Simulation summary

WC-type NbN in P-6m2
functional: PBEsol
density of states within about 0.2 eV of the Fermi level: 0.118 states/eV per atom
Drude plasma energy (mean over directions): 1.685 eV
Drude plasma energy (in the basal plane): 1.782 eV
resistivity times mean free path, ρλ (mean over directions): 56.60 10⁻¹⁶ Ω m²
resistivity times mean free path, ρλ (in the basal plane): 50.82 10⁻¹⁶ Ω m²
resistivity times mean free path, ρλ (along c): 73.25 10⁻¹⁶ Ω m²
experiment: NbN (Fm-3m): plasma energy 8.89 eV (film, Drude-Lorentz fit to a published dielectric function), plasma energy 10.6 eV (film, ellipsometry)

ZnTe in F-43m
functional: PBE
volume: 29.3 Å³ per atom
experiment: volume 28.22 Å³/atom (diffraction)

K3Sb in P63/mmc
functional: PBEsol
volume: 41.9 Å³ per atom
experiment: volume 42.02 Å³/atom (diffraction)

RuCu2Al in Fm-3m, on the lattice of ZrCu2Al
functional: LDA+SOC
calculated band gap: 0.00 eV

HfZrC<sub>2</sub> in I4<sub>1</sub>/amd
functional: r2SCAN
formation energy: -1.10 eV per atom

LiScS<sub>2</sub> in R-3m, P = 4 GPa
functional: LDA
hole mass (harmonic mean over directions): 0.606 m_e

rock-salt ZrN, P = 2.5 GPa
functional: RPBE
volume: 12.2 Å³ per atom
experiment: ZrN (Fm-3m) at ambient pressure: volume 11.99 Å³/atom (diffraction)

SrCdSi in P-6m2
functional: PET-MAD-S 1.6 (machine-learned potential)
lowest optical phonon at the zone centre (negative if imaginary): 103.4 cm⁻¹